Simulation summary

LDA run on barium lead tin oxide BaPbSn2O6 (space group P4/mmm, #123) (remark: without LO-TO splitting) finished: highest phonon wavenumber at q = 0 (without LO–TO splitting) = 743 cm^-1
r²SCAN run on bismuth aluminum oxide BiAlO3 (space group R32, #155) (remark: without LO-TO splitting) finished: highest phonon wavenumber at q = 0 (without LO–TO splitting) = 628 cm^-1
MACE-MPA-0 (machine-learned potential) run on Ni-Sn-Bi compound Ni3Sn2Bi2 (space group Cm, #8) (remark: without LO-TO splitting) finished: highest phonon wavenumber at q = 0 (without LO–TO splitting) = 192 cm^-1
SevenNet-0 (machine-learned potential) run on NiCo2PtAl2 (space group P-4m2) (remark: doubtful: it relaxed to a cell whose proportions differ from the given one's by over 8%; without LO-TO splitting) finished: highest phonon wavenumber at q = 0 (without LO–TO splitting) = 390 cm^-1
PBE run on tetragonal zircon bismuth vanadate (space group I41/amd, #141) (remark: without LO-TO splitting) finished: highest phonon wavenumber at q = 0 (without LO–TO splitting) = 837 cm^-1 [expt.: highest zone-centre phonon 858 cm⁻¹ (Raman)]
PBEsol run on rock-salt strontium sulfide, uniaxially strained by +3% along [001], zero transverse strain (remark: without LO-TO splitting) finished: highest phonon wavenumber at q = 0 (without LO–TO splitting) = 185 cm^-1 [expt.: unstrained SrS (NaCl type, Fm-3m): zone-centre TO phonon 194 cm⁻¹]
CHGNet 0.3.0 (machine-learned potential) run on bismuth oxytelluride (space group I4/mmm, #139) (remark: without LO-TO splitting) finished: highest phonon wavenumber at q = 0 (without LO–TO splitting) = 326 cm^-1
MACE-MPA-0 (machine-learned potential) run on MgSc2PbO6 (space group P-6m2) (remark: without LO-TO splitting) finished: highest phonon wavenumber at q = 0 (without LO–TO splitting) = 620 cm^-1
PET-OMat-S (machine-learned potential) run on sodium phosphide (space group Fm-3m, #225) (remark: without LO-TO splitting) finished: highest phonon wavenumber at q = 0 (without LO–TO splitting) = 193 cm^-1
PBE+D3(BJ) run on copper indium diselenide (space group P-4m2, #115) (remark: without LO-TO splitting) finished: highest phonon wavenumber at q = 0 (without LO–TO splitting) = 208 cm^-1 [expt.: CuInSe2 (I-42d): highest zone-centre phonon 212 cm⁻¹ (unpolarised far-infrared reflectivity)]
SevenNet-0 (machine-learned potential) run on HgCdSSe (space group Pmm2, #25) (remark: without LO-TO splitting) finished: highest phonon wavenumber at q = 0 (without LO–TO splitting) = 228 cm^-1
PBEsol run on ordered MnS0.5Se0.5 (space group R-3m, #166) (remark: without LO-TO splitting) finished: highest phonon wavenumber at q = 0 (without LO–TO splitting) = 255 cm^-1